LiAs3O8 (C2/m) was studied in SevenNet-0 (machine-learned potential), where its mean atomic volume equals 12.8 Å3/atom.

Within GGA-PBEsol, SrNiF6 (R-3m) (at 12 GPa) is found to have a mean atomic volume of 10.6 Å3/atom. Experimentally, SrNiF6 (R-3m) at ambient pressure has a volume of 12.02 Å³/atom (diffraction).

Within r2SCAN+SOC, CuAuSn (I4/mmm) ([110] axis strained uniaxially by +4.5%) is found to have a mean atomic volume of 18.3 Å3/atom.

BaMg2Sb2 (I4/mmm) was studied in HSEsol, where its mean atomic volume equals 29.9 Å3/atom. Experiment gives BaMg2Sb2 (P-3m1) a volume of 31.92 Å³/atom (diffraction).

Within GGA-PBEsol, MnRu2Ga (R-3m) is found to have a mean atomic volume of 12.9 Å3/atom.

In4Ga2Sb3As3 (P3m1) was studied in vdW-DF3-opt2, where its mean atomic volume equals 30.2 Å3/atom.

Within PET-MAD-S 1.6 (machine-learned potential), SrSb (P63/mmc) is found to have a mean atomic volume of 37.0 Å3/atom.

HfAlSe (P4/nmm) was studied in HSE, where its mean atomic volume equals 19.2 Å3/atom.

Within SevenNet-0 (machine-learned potential), Cs2PbCl2Br2 (I4/mmm) is found to have a mean atomic volume of 42.9 Å3/atom.

stannite Cu2CdGeSe4 was studied in GGA-PBEsol, where its mean atomic volume equals 22.7 Å3/atom.

Within WC, β-cristobalite SiO2 (I-42d) is found to have a mean atomic volume of 15.6 Å3/atom. Measurements on SiO2 (P3221) find a volume of 12.55 Å³/atom (diffraction).

MgHfPtPd (F-43m) was studied in SevenNet-l3i5 (machine-learned potential), where its mean atomic volume equals 17.2 Å3/atom.